Computed values

When tetragonal Cd12Ge17B8O58 (space group P-4) (using the r²SCAN-relaxed structure) is calculated with r²SCAN0, the theoretical direct band gap is 5.13 eV.

We ran mBJ on monoclinic K3Ta2AsSe11 (space group Cc) (after r2SCAN+rVV10 structural relaxation) and found that its theoretical direct band gap is 1.69 eV.

We ran B3LYP on NaCl-type SrS (after r2SCAN+rVV10 structural relaxation) and found that its theoretical direct band gap is 4.43 eV. As measured, SrS (Fm-3m) has a smallest direct gap of 4.83 eV (NaCl structure, 2 K, at X).

We ran HSE06, corrected for spin-orbit coupling on tetragonal LaCuOTe (space group P4/nmm) and found that its theoretical direct band gap is 2.06 eV. When it is measured, the band gap is 2.31 eV (298 K, bulk sample).

When tetradymite-type Sb2Te2Se is calculated with r²SCANh, the theoretical direct band gap is 0.68 eV. Experimentally, Sb2Te2Se (R-3m) has a band gap of 0.34 eV (296 K, optical transmission).

We ran RPBE on monoclinic BaNd2Ti3O10 (space group P21/m) (remark: 4f levels left out) and found that its theoretical direct band gap is 2.36 eV.

When ZnCo2O4 (space group Fd-3m) is calculated with B3LYP, the theoretical direct band gap is 4.12 eV. Experimentally, ZnCo2O4 (Fd-3m) has a band gap of 1.3 eV (film, x-ray photoemission and absorption with optical spectroscopy).

We ran B3LYP on triclinic CuWO4 (using the r²SCAN-relaxed structure) and found that its theoretical direct band gap is 3.59 eV.

We ran vdW-DF3-opt2 on HgIn2S4 thiospinel and found that its theoretical direct band gap is 0.56 eV. Experimentally, it has a smallest direct gap of 1.75 eV (optical reflection).

When orthorhombic Ag2CrO4 (using the r²SCAN-relaxed structure) is calculated with G0W0@r²SCAN, plus r²SCAN's shift by spin-orbit coupling, the theoretical direct band gap is 2.35 eV.

When tetragonal Ba4Ga4SnSe12 (space group P-421c) is calculated with r²SCAN+D4, the theoretical direct band gap is 1.95 eV. In the lab, Ba4Ga4SnSe12 (P-421c) shows a band gap of 2.16 eV (tetragonal).

When lead chlorapatite (Pb5(PO4)3Cl) is calculated with r²SCANh, the theoretical direct band gap is 4.78 eV.